PBE predicts that MnFeP in P4/nmm, #129 has a cell volume per atom of 11.8 Å3/atom.

PBE gives beta-Ga₂Se₃ a cell volume per atom of 26.2 Å3/atom. Measurements on it find a volume of 24.56 Å³/atom (diffraction).

PBEsol gives CoPtAl in F4̄3m, #216 a cell volume per atom of 15.8 Å3/atom.

PBEsol gives PtCo7Ge7Si in Cm a cell volume per atom of 13.0 Å3/atom.